Computed values

In the lab, Si3N4 (P63/m) shows a volume of 10.40 Å³/atom (295 K, diffraction). We ran LDA on γ-trisilicon tetranitride [Fd-3m, no. 227] and found that its average volume per atom is 8 Å³ per atom.
When rhombohedral Ti2CoAl3 [R-3m, no. 166] is calculated with PBEsol, the average volume per atom is 14 Å³ per atom.
Experimentally, unstrained VSb2 (I4/mcm) has a volume of 20.18 Å³/atom (293 K, diffraction). When tetragonal vanadium diantimonide (VSb2) [I4/mcm, no. 140] ((110) in-plane biaxial strain of -3%) is calculated with PBEsol, the average volume per atom is 19 Å³ per atom.
As measured, unstrained ScS (Fm-3m) has a volume of 17.23 Å³/atom (diffraction). When rock-salt scandium monosulphide [Fm-3m, no. 225] (under uniaxial strain of -1.5% in the [001] direction) is calculated with rev-vdW-DF2, the average volume per atom is 17 Å³ per atom.
When hexagonal Ti4GaC2Se [P-6m2, no. 187] is calculated with r2SCAN+SOC, the average volume per atom is 14 Å³ per atom.
When RbKAuSb [Ama2] is calculated with r2SCAN, the average volume per atom is 36 Å³ per atom.
When LaTiCu2Ga [I-4m2] is calculated with PBEsol, the average volume per atom is 18 Å³ per atom.
When TlMgBiBr6 [P312] is calculated with r2SCAN0, the average volume per atom is 36 Å³ per atom.
When TaCu2 [I4/mmm] is calculated with EAM (force field), the average volume per atom is 14 Å³ per atom.
We ran r2SCAN on cubic V3PtN [Pm-3m, no. 221] and found that its average volume per atom is 12 Å³ per atom.
When BeCuGe2As4 [I-42m] is calculated with PBEsol, the average volume per atom is 20 Å³ per atom.
When cubic WMo2 [Fd-3m, no. 227] is calculated with PBEsol, the average volume per atom is 16 Å³ per atom.
As measured, unstrained BN (P63/mmc) has a volume of 9.04 Å³/atom (diffraction). We ran GFN1-xTB (tight binding) on h-boron nitride [P6_3/mmc, no. 194] (under uniaxial strain of +1% in the [11-20] direction) and found that its average volume per atom is 9 Å³ per atom.
We ran r2SCAN+rVV10 on monoclinic CaBiS2Br [C2/m, no. 12] and found that its average volume per atom is 27 Å³ per atom.
We ran HSE06 on cubic RuNiZnGa [F-43m, no. 216] and found that its average volume per atom is 13 Å³ per atom.
When rhombohedral ordered Sr0.25Ca0.75S [R-3m, no. 166] is calculated with LDA, the average volume per atom is 23 Å³ per atom.